compound  symmetry  experimental value  method  volume [Å³/atom]
Zr5HTe4  I4/m  -  optB86b-vdW  22.3
KInO  R3m  -  r2SCAN+rVV10  20.3
elpasolite K$_{2}$NaCoF$_{6}$  -  -  r2SCAN+rVV10  13.1
double perovskite Ba$_{2}$LuSbO$_{6}$  -  -  HSE06  14.6
Li5PdCuSi2  P3m1  -  r2SCAN  13.8
KNaPb$_{2}$O$_{3}$  R32  -  r2SCAN  20.3
KThSe4  Pmmm  -  r2SCAN+rVV10  29.9
TiH$_{4}$As$_{2}$O$_{9}$  Iba2  -  r2SCAN  10.7
HfTi$_{2}$S$_{6}$  P2$_{1}$/m  -  r2SCAN  21.4
CuGa$_{2}$PSe$_{2}$  I-4m2  -  HSE06  21.5
aluminium oxychloride (AlOCl)  Pmmn  volume = 16.71 Å³/atom (diffraction)  r2SCAN+D4  14.8
KNO3  P6322  KNO3 (R3m): volume = 15.92 Å³/atom (diffraction)  r2SCAN  17.3
CuGaBr2Cl2  C2  -  r2SCAN+D4  26.4
CuSi$_{2}$P$_{2}$  Cm  -  r2SCAN  18.1
Nd4TaNb3O16  P2  -  r2SCAN  13.4
KLiF2  I-42d  -  r2SCAN  13.8